compound & symmetry & case & functional & remark & result & lab value \\
\hline
CuGaSSe & Cc & neutral S-on-Se antisite, under +0.75% of biaxial strain in the (001) plane ({001} on the underlying tetragonal axes), 32-atom cell & HSE03 & - & calculated width of the largest electronic gap close to E$_{F}$ 1.308 eV; calculated highest occupied to lowest unoccupied eigenvalue gap 1.308 eV & undoped CuGaSSe (I-42d): band gap 2.08 eV (experimental value quoted from Samanta) \\
Mg$_{2}$CdZnS$_{2}$O$_{2}$ & Pm, #6 & - & HSE06@PBE & - & calculated width of the largest electronic gap close to E$_{F}$ 2.433 eV; calculated highest occupied to lowest unoccupied eigenvalue gap 2.433 eV & - \\
Pb$_{3}$S$_{2}$Se & I4/mmm, #139 & Se-site Bi, on 1 of 5 sublattice sites & DFT (r2SCAN) & - & calculated width of the largest electronic gap close to E$_{F}$ 0.370 eV; calculated highest occupied to lowest unoccupied eigenvalue gap 0.000 eV & - \\
Zn$_{2}$SSe & R3m, #160 & neutral Zn-on-S antisite defect, cell size N$_{atoms}$ = 28 & DFT (PBE) & - & calculated width of the largest electronic gap close to E$_{F}$ 1.158 eV; calculated highest occupied to lowest unoccupied eigenvalue gap 0.196 eV & - \\
B3 magnesia & - & - & DFT (PBE) & - & calculated width of the largest electronic gap close to E$_{F}$ 3.483 eV; calculated highest occupied to lowest unoccupied eigenvalue gap 3.483 eV & MgO (phase not stated): band gap 7.8 eV (bulk value, approximate) \\
o-phosphorus(V) oxide & - & neutral O vacancy defect (site 3 of 3), cell size N$_{atoms}$ = 42 & DFT (PBEsol) & - & calculated width of the largest electronic gap close to E$_{F}$ 4.056 eV; calculated highest occupied to lowest unoccupied eigenvalue gap 4.056 eV & undoped P2O5 (amorphous): optical gap 8.6 eV (UV absorption edge) \\
CoNiF$_{4}$ & Cmmm, #65 & - & DFT (PBE) & - & calculated width of the largest electronic gap close to E$_{F}$ 0.554 eV & - \\
WMoS4 & P-6m2 & neutral S interstitial, under -3% of biaxial strain in the (0001) plane, 24-atom cell & GFN1-xTB (tight binding) & - & calculated width of the largest electronic gap close to E$_{F}$ 0.840 eV; calculated highest occupied to lowest unoccupied eigenvalue gap 0.840 eV & undoped WMoS4 (alloy, P63/mmc): band gap 1.4 eV (photoluminescence at ambient conditions) \\
bismuth chromite & R32, #155 & neutral O vacancy defect (6-fold site), cell size N$_{atoms}$ = 30 & hybrid DFT (HSE06) & - & calculated width of the largest electronic gap close to E$_{F}$ 1.590 eV; calculated highest occupied to lowest unoccupied eigenvalue gap 1.590 eV; net μ$_{spin}$ per cell 20 Bohr magnetons; largest on-site spin moment 3.651 Bohr magnetons & undoped BiCrO3 (C2/c): band gap 2.7 eV (approximate value) \\
LaYO3 & Cm & under +4.5% of biaxial strain in the (10-10) plane & revTPSS & - & calculated width of the largest electronic gap close to E$_{F}$ 4.054 eV; calculated highest occupied to lowest unoccupied eigenvalue gap 4.054 eV & - \\
ScInGaN3 & P3m1 & neutral N vacancy (next to 3 In and 3 Sc), 24-atom cell & revTPSS & doubtful: the moment doesn't fit the electron count, so bands are partly filled on this k-mesh & calculated width of the largest electronic gap close to E$_{F}$ 1.209 eV; calculated highest occupied to lowest unoccupied eigenvalue gap 0.000 eV & - \\
low cristobalite (silicon dioxide) & - & Si-site Ga, doped with 25% gallium & HSEsol & - & calculated width of the largest electronic gap close to E$_{F}$ 5.749 eV; calculated highest occupied to lowest unoccupied eigenvalue gap 0.000 eV; net μ$_{spin}$ per cell 1 Bohr magnetons; largest on-site spin moment 0.186 Bohr magnetons & undoped SiO2 (amorphous, fused silica): band gap 9.0 eV (298 K) \\
W$_{3}$MoSe$_{8}$ & Pmm2, #25 & Se-site Te (site 2 of 4), on 1 of 16 sublattice sites & r2SCANh & - & calculated width of the largest electronic gap close to E$_{F}$ 1.368 eV; calculated highest occupied to lowest unoccupied eigenvalue gap 1.368 eV & - \\
Ba$_{2}$SrP$_{2}$O$_{8}$ & R-3m, #166 & neutral Sr-on-Ba antisite defect, cell size N$_{atoms}$ = 26 & PBE0 & - & calculated width of the largest electronic gap close to E$_{F}$ 8.097 eV; calculated highest occupied to lowest unoccupied eigenvalue gap 8.097 eV & - \\
InAl3Sb4 & Amm2 & neutral Al-on-In antisite, 32-atom cell & HSE06@PBE & - & calculated width of the largest electronic gap close to E$_{F}$ 1.529 eV; calculated highest occupied to lowest unoccupied eigenvalue gap 1.529 eV & - \\
GeSiO$_{4}$ & I4$_{1}$md, #109 & Ge-site Sn, on 1 of 6 sublattice sites & HSE06@PBE & - & calculated width of the largest electronic gap close to E$_{F}$ 5.132 eV; calculated highest occupied to lowest unoccupied eigenvalue gap 5.132 eV & - \\
wurtzite CdTe & P63mc & neutral O interstitial, 36-atom cell & DFT (PBEsol) & - & calculated width of the largest electronic gap close to E$_{F}$ 0.736 eV; calculated highest occupied to lowest unoccupied eigenvalue gap 0.736 eV & CdTe (P63mc): band gap 1.47 eV (film, UV-Vis absorption) \\
Mo4S3Se3Te2 & Pm & neutral Te-on-Se antisite (site 3 of 3), 24-atom cell & vdW-DF & - & calculated width of the largest electronic gap close to E$_{F}$ 0.558 eV; calculated highest occupied to lowest unoccupied eigenvalue gap 0.558 eV & - \\
Bi2Te3 & - & neutral Te vacancy (3-fold site) in a sheet, 35-atom cell & DFT (PBE) & - & calculated width of the largest electronic gap close to E$_{F}$ 0.524 eV; calculated highest occupied to lowest unoccupied eigenvalue gap 0.524 eV & - \\
WMoS$_{3}$Te & P3m1, #156 & neutral Mo-on-W antisite defect, cell size N$_{atoms}$ = 24 & PBE+D3(BJ) & - & calculated width of the largest electronic gap close to E$_{F}$ 0.245 eV; calculated highest occupied to lowest unoccupied eigenvalue gap 0.245 eV & - \\
Cs3TaO8 & I-42m & F substituting for O (site 1 of 2), 1 in 16 & PBE0@PBE & doubtful & calculated width of the largest electronic gap close to E$_{F}$ 3.381 eV & - \\
wurtzite lithium bromide & P6$_{3}$mc, #186 & Li-site Ag, on 1 of 18 sublattice sites & MS2 & - & calculated width of the largest electronic gap close to E$_{F}$ 4.519 eV; calculated highest occupied to lowest unoccupied eigenvalue gap 4.519 eV & undoped LiBr (rock salt, Fm-3m): band gap 7.6 eV (mostly low-temperature values) \\
SnGeS$_{3}$Se & P1, #1 & S-site As (site 1 of 3), on 1 of 18 sublattice sites & DFT (LDA) & doubtful & calculated width of the largest electronic gap close to E$_{F}$ 0.816 eV & - \\
Sc$_{3}$InN$_{4}$ & C2/m, #12 & In-site Al, on 1 of 4 sublattice sites & SCAN & - & calculated width of the largest electronic gap close to E$_{F}$ 0.990 eV; calculated highest occupied to lowest unoccupied eigenvalue gap 0.990 eV & - \\
Mg$_{2}$ZnO$_{3}$ & P-3m1, #164 & neutral Zn-on-Mg antisite defect, cell size N$_{atoms}$ = 24 & DFT (PBE) & - & calculated width of the largest electronic gap close to E$_{F}$ 2.664 eV; calculated highest occupied to lowest unoccupied eigenvalue gap 2.664 eV & - \\
SnSi$_{4}$C$_{5}$ & I-4m2, #119 & C-site P (site 1 of 3), on 1 of 25 sublattice sites & DFT (PBE) & - & calculated width of the largest electronic gap close to E$_{F}$ 1.018 eV; calculated highest occupied to lowest unoccupied eigenvalue gap 0.000 eV & - \\
hafnium titanate & Pc, #7 & neutral Ti-on-Hf antisite defect, cell size N$_{atoms}$ = 24 & hybrid DFT (HSE06) & - & calculated width of the largest electronic gap close to E$_{F}$ 4.325 eV; calculated highest occupied to lowest unoccupied eigenvalue gap 4.325 eV & HfTiO4 (orthorhombic, Pbcn): optical gap 3.42 eV (film, annealed, indirect allowed transition, XPS Hf:Ti 0.38:0.62, optical absorption) \\
germanium(IV) sulfide & - & atomically thin sheet & DFT (PBE) & - & calculated width of the largest electronic gap close to E$_{F}$ 1.352 eV; calculated highest occupied to lowest unoccupied eigenvalue gap 1.352 eV & - \\
InGa3TeSe3 & P3m1 & - & HSE06@PBE & - & calculated width of the largest electronic gap close to E$_{F}$ 0.813 eV; calculated highest occupied to lowest unoccupied eigenvalue gap 0.813 eV & - \\
Ga$_{3}$AlO$_{6}$ & Cm, #8 & neutral O vacancy defect (site 4 of 6), cell size N$_{atoms}$ = 30 & DFT (PBE) & - & calculated width of the largest electronic gap close to E$_{F}$ 2.369 eV; calculated highest occupied to lowest unoccupied eigenvalue gap 2.369 eV & Al0.5Ga1.5O3 (alloy, monoclinic beta, C2/m): band gap 5.15 eV (film, XPS energy loss onset) \\
Y$_{3}$In$_{2}$N$_{5}$ & R-3m, #166 & - & hybrid DFT (HSE06) & - & calculated width of the largest electronic gap close to E$_{F}$ 2.518 eV; calculated highest occupied to lowest unoccupied eigenvalue gap 2.518 eV & - \\
In$_{2}$AlP$_{2}$As & P3m1, #156 & - & HSE06+D3(BJ)-ATM & - & calculated width of the largest electronic gap close to E$_{F}$ 1.454 eV; calculated highest occupied to lowest unoccupied eigenvalue gap 1.454 eV & - \\